ordered In0.5Ga0.5Te [#186], free-standing 2D crystal, 3-layer-thick film / r2SCAN+rVV10 / theoretical band-gap energy: 0.87 eV
CaGa2As2 [R-3m] / MS2 / theoretical band-gap energy: 0.00 eV
InGaS3(10-10) surface [#155], 3.7 Å thick film / DFT-PBEsol / theoretical band-gap energy: 1.88 eV; vs experiment: bulk InGaS3 (P61): band gap = 2.73 eV (imaging spectroscopic ellipsometry)
Mg3Zn2CdO6 [#6] / PBE0 / theoretical band-gap energy: 3.46 eV
YAuPb, (110) film, about 10 Å thick, with Hg for the outermost Au / optB86b-vdW / theoretical band-gap energy: 0.00 eV
Sr2NF(11-20) surface [#166], 5.7 Å thick film / PBE+D3(BJ) (remark: doubtful: the gap is so narrow that the bands may be crossed or inverted) / theoretical band-gap energy: 0.04 eV
ZrTiSi2 [Pmn21] / DFT (LDA) / theoretical band-gap energy: 0.00 eV
wurtzite CdS(10-10) surface, 14.3 Å thick film / PBE0@PBE / theoretical band-gap energy: 2.99 eV; vs experiment: bulk CdS (greenockite, P63mc): band gap = 2.4 eV
CuPt-ordered Ga2PAs [R3m], (11-20) surface, 4.0 Å film / HSE06@PBE / theoretical band-gap energy: 1.30 eV; vs experiment: bulk Ga2PAs (alloy, F-43m): band gap = 2.0 eV (300 K)
cubic perovskite PbSnO3 [#221] / HSE06@PBE / theoretical band-gap energy: 3.22 eV; vs experiment: PbSnO3 (Fd-3m): band gap = 2.8 eV (powder, UV-vis diffuse reflectance)
Ca2Si [Fm-3m], (111) surface, 8.3 Å film / DFT-PBEsol / theoretical band-gap energy: 0.79 eV; vs experiment: bulk Ca2Si (Pnma): band gap = 0.9 eV (298 K)
Pb3Se2Te [I4/mmm], (110) surface, 6.2 Å film / PBE0@PBE / theoretical band-gap energy: 2.06 eV